| compound | space group | case | method | remark | result | expt. |
|---|---|---|---|---|---|---|
| orthorhombic Nb16CuPt | Cmmm | - | GFN1-xTB (tight binding) | - | average volume per atom 18 Å^3/atom | - |
| In7Te | Fm-3m | -1.5% uniaxial strain along [110] | r²SCAN | doubtful: the k-mesh, or the interpolation on it, may be too coarse | average volume per atom 28 Å^3/atom | - |
| hexagonal Y3Ni2MnAl3 | P-62m | (0001) biaxial strain, ε = -1.5% | MACE-MPA-0 (machine-learned potential) | - | average volume per atom 19 Å^3/atom | - |
| NbSe2Cl2 | - | sheet, in-plane uniaxial ε = +2%, ⊥ shortest lattice translation, other dimensions kept constant | HSE | - | ionization potential (IP) 5.9 eV | - |
| cubic Rb3FeH6 | Fm-3m | - | GGA-PBEsol | - | enthalpy of formation -0.2 eV per atom | - |
| Ti2ZnN MAX phase | - | - | BEEF-vdW | - | average volume per atom 13 Å^3/atom | - |
| RuCu3Al4 | Cmmm | - | r²SCAN | - | enthalpy of formation -0.4 eV per atom | - |
| orthorhombic ordered In0.25Ga0.75As0.25Sb0.75 | Amm2 | - | r²SCAN | - | calculated bandgap 0.2 eV | - |
| hexagonal ScNbN2 | P-6m2 | - | HSE | - | calculated bandgap 0.0 eV | - |
| CdSe | R3m | - | GGA-PBEsol | - | hole effective mass (harmonic mean over directions) 0.141 m_0 | CdSe (P63mc): hole mass 0.6 m_e |
| monoclinic SrAl2O4 | - | (010) plane strained biaxially by -1.5%, remaining dimensions unchanged | HSE | - | calculated min. direct gap 6.209 eV; median optical transition energy 13.23 eV | unstrained SrAl2O4 (P21): optical gap 6.5 eV (onset of fundamental absorption in VUV spectra) |
| W2B | I4/mcm | -0.75% uniaxial strain along [001] | MS-PBEl | - | D(E) averaged from about 0.2 eV below to about 0.2 eV above E_F 0.575 states/eV per atom | - |
| chalcopyrite CuAlSe2 | - | (100) biaxial strain, ε = +3% | MS-B86bl | - | average volume per atom 22 Å^3/atom | unstrained CuAlSe2 (I-42d): volume 21.54 Å³/atom (diffraction) |
| tetragonal BaF2 | P4/nmm | uniaxially strained by -1% along [110] | PBEsol+D3 | doubtful: the pseudopotential, basis or grid may have caused an error | calculated bandgap 6.5 eV | unstrained BaF2 (Fm-3m): band gap 10.59 eV |
| orthorhombic MnCoSi | Pnma | (001) plane strained biaxially by +3%, remaining dimensions unchanged | MS1 | - | net magnetization 1.3 μB per atom | - |
| tetragonal TiMnRh2 | P4/mmm | - | MACE-MPA-0 (machine-learned potential) | not the ground state | isotropic shear modulus μ (Hill approximation) 56.76 GPa; Hill-averaged Young's modulus 155.0 GPa; C11 272.2 GPa; C12 111.2 GPa; C13 186.6 GPa; C33 220.4 GPa | - |